Simulation summary

Bi2Mg2Ca in P-3m1 was studied in r2SCAN+rVV10 (remark: without LO-TO splitting), where its highest optical phonon frequency at Γ equals 242 cm-1.
Within r2SCAN+rVV10, HgZn3O4 in C2 is found to have a density of 7.46 g/cm^3, a decomposition energy ΔE_d (compound minus competing phases) of 52 meV atom⁻¹ and a cohesive energy of 3.46 eV per atom.
Sn5CdP4 in I4/m (wavelength: 532, thickness: 10) was studied in PBEsol, for the best-conducting or the mean polarisation, where its lowest plasmon energy for the most conductive or the average polarisation equals 15.26 eV.
Li11Si6As5Te22 in P1 was studied in HSE06 hybrid DFT, where its calculated E_g equals 1.66 eV.
Within HSE06 hybrid DFT, delafossite CuAlO2 in R-3m is found to have a mean atomic volume of 10.0 Å^3/atom. Experiment gives it a volume of 10.04 Å³/atom (diffraction).
CdTlLiO3 in C2/m was studied in r2SCAN meta-GGA, where its ε_∞ equals 5.43, its lowest optical phonon frequency equals 35 cm-1, its ω_max(Γ) with LO–TO splitting equals 505 cm-1 and its frequency of Li vibrating in phase with its periodic images equals 231 cm-1.
Within r2SCAN meta-GGA, Au2ZnO4 in C2/c is found to have a calculated E_g of 1.64 eV.
Within r2SCAN+rVV10, rock-salt GaN in Fm-3m is found to have a mean atomic volume of 9.3 Å^3/atom. When GaN (P63mc) is measured, the volume is 11.52 Å³/atom (diffraction).
Ca2SrI6 in P312 was studied in r2SCAN+rVV10, where its mean atomic volume equals 42.0 Å^3/atom.
PbCd2P2 in P-3m1 was studied in r2SCAN meta-GGA, where its mean atomic volume equals 23.6 Å^3/atom.
Within r2SCAN+rVV10, YKSiS4 in P21 is found to have an electron DOS mass of 2.24 m_e, a smallest principal value of the conduction-band effective mass tensor of 0.90 m_e, a largest principal value of the conduction-band effective mass tensor of 5.97 m_e, a splitting between the lowest and next conduction bands at the conduction band minimum of 0.55 eV, a density of states effective mass of holes m_dh of 3.92 m_e and a m_h* along the lightest direction of 0.65 m_e.
Within r2SCAN+rVV10, GaTeCl in Pnnm is found to have a density of 4.49 g/cm^3, a decomposition energy ΔE_d (compound minus competing phases) of -53 meV atom⁻¹ and a cohesive energy of 3.16 eV per atom. In the lab, GaTeCl (phase not stated) shows a density of 4.17 g/cm³.